1. orthorhombic SnBaS3 in P212121: HSE06 hybrid DFT volume per atom 30 Å^3/atom
2. rock-salt HoTe in Fm-3m: r2SCAN meta-GGA volume per atom 28 Å^3/atom; vs measured: volume 27.67 Å³/atom (diffraction)
3. Pd4Zn in R-3m: r2SCAN meta-GGA volume per atom 15 Å^3/atom
4. full-Heusler SnTiRu2: r2SCAN meta-GGA volume per atom 15 Å^3/atom
5. orthorhombic LaAsTe in Pnma: r2SCAN meta-GGA volume per atom 29 Å^3/atom; vs measured: volume 28.05 Å³/atom (153 K, diffraction)
6. monoclinic Nb2MnTe6 in C2/m: r2SCAN meta-GGA volume per atom 28 Å^3/atom
7. PtZr23N12 in Pmm2: r2SCAN meta-GGA volume per atom 16 Å^3/atom
8. rhombohedral ScNi2BiO6 in R3: r2SCAN meta-GGA volume per atom 11 Å^3/atom